Task: estimate the PET-MAD-S 1.6 (machine-learned potential) result for Mg₄HfN₄ (space group P4̄3m, cubic).
Answer: longitudinal acoustic velocity (polycrystalline average) 7.172 km s⁻¹, polycrystalline transverse sound velocity 4.199 km s⁻¹ and Debye characteristic temperature from elastic data 590.4 K

Q: What does GGA-PBE give for a sheet of ScGe2SbS5 (remark: doubtful)?
A: The VBM depth below vacuum is 5.3 eV.

Task: estimate the LDA result for cubic gallium antimonide (-3% axial strain in the [111] direction).
Answer: atomic volume 27 Å³/atom

Task: estimate the r²SCAN result for barium chloride (BaCl₂) (space group Fm3̄m, cubic) (cell parameters taken from SrCl₂).
Answer: calculated bandgap energy 6.1 eV

Q: What does MACE-MPA-0 (machine-learned potential) give for Pd₂Pt₃ (space group R3̄m, rhombohedral)?
A: The min. optical phonon freq. at Γ (imag. as negative) is 43.07 1/cm.

Task: estimate the GW (G0W0@PBE) result for HfZrO4 (space group P-4m2) (+1.6% biaxial strain in the (110) plane).
Answer: calculated Eg (direct) 5.879 eV

Task: estimate the PET-OMat-S (machine-learned potential) result for Mo3TlTe3 (space group P63/m).
Answer: atomic volume 27 Å³/atom
In experiments on it, the volume is 25.20 Å³/atom (diffraction).

Q: What does GGA-PBEsol give for fluorite-type platinum dialuminide?
A: The enthalpy of formation is -0.9 eV/atom.
As measured, it has a formation enthalpy of -252 kJ/mol (quoted from the de Boer and Pretorius compilations).

Q: What does HSE give for cubic perovskite lead metagermanate (-1% axial strain in the [001] direction)?
A: The calculated bandgap energy is 0.9 eV.
In experiments on PbGeO3 (phase not stated), the optical gap is 3.94 eV (powder, nanostructure, flower-like microstructures of nanorods 100-300 nm wide, optical absorption edge).

Q: What does GFN1-xTB (tight binding) give for ordered Sn₀.₅Ge₀.₅ (space group Imm2, orthorhombic)?
A: The atomic volume is 28 Å³/atom.

Q: What does GGA-PBE give for HfZrS3O (space group Amm2)?
A: The electronic density of states near the Fermi level (within about 0.4 eV) is 0.065 states/eV per atom.

Task: estimate the LDA result for ordered AlP₀.₅As₀.₅ (space group P3m1, trigonal) (-2% equibiaxial strain in (0001)).
Answer: unit-cell parameter a 3.833 Å, cell parameter along the c axis 19.37 Å, volumetric mass density 3.232 g/cm³, average nearest-neighbour interatomic distance 2.361 Å, minimum distance from Al to its nearest neighbors 2.348 Å and maximum distance from Al to its first-shell neighbors 2.428 Å

Task: estimate the GGA-PBEsol result for scandium monogermanide (ScGe) (space group Cmcm, orthorhombic).
Answer: maximum distance from Sc to its first-shell neighbors 3.013 Å

Q: What does GGA-PBEsol give for a 2D slab of SrPbPCl?
A: The calculated Eg (direct) is 1.522 eV.

Task: estimate the PET-MAD-S 1.6 (machine-learned potential) result for ordered In₁.₅Al₀.₅NAs (space group Cmm2, orthorhombic).
Answer: atomic volume 20 Å³/atom

Task: estimate the r²SCAN result for Hf2AuCuSi4 (space group P-4m2) (remark: doubtful: it includes the strain energy of another functional's geometry).
Answer: enthalpy of formation -0.4 eV/atom

Q: What does GFN1-xTB (tight binding) give for CoNi₃Si₈ (space group Pm3̄m, cubic) (+0.5% equibiaxial strain in (001))?
A: The strain-induced change in total energy is 0.149 meV per atom and the ⟨σ∥⟩ (tension positive) is 0.327 GPa.

Task: estimate the CHGNet 0.3.0 (machine-learned potential) result for LaPd₂Ga₃ (space group P6/mmm, hexagonal) (-1.2% equibiaxial strain in (101̄0)).
Answer: strain-induced change in total energy 0.509 meV per atom and ⟨σ∥⟩ (tension positive) -0.414 GPa

Q: What does GGA-PBEsol give for ScBi₂GaO₆ (space group R3̄, rhombohedral)?
A: The directionally averaged hole effective mass (harmonic mean) is 1.673 m_0.

Task: estimate the LAK result for BaCa₂Bi₂ (space group P3̄m1, trigonal).
Answer: atomic volume 43 Å³/atom

Q: What does r²SCAN give for NaNb₂O₅ (space group Cmmm, orthorhombic)?
A: The electronic density of states near the Fermi level (within about 0.4 eV) is 0.189 states/eV per atom.

Task: estimate the GGA-PBEsol result for ThGeO4 (space group I41/a) (remark: doubtful).
Answer: directionally averaged hole effective mass (harmonic mean) 1.633 m_0

Task: estimate the GGA-PBE result for ordered Mg₀.₂Zn₀.₈S (space group R3m, rhombohedral).
Answer: atomic volume 21 Å³/atom

Task: estimate the MACE-MPA-0 (machine-learned potential) result for VMnAlC (space group P6̄m2, hexagonal).
Answer: atomic volume 12 Å³/atom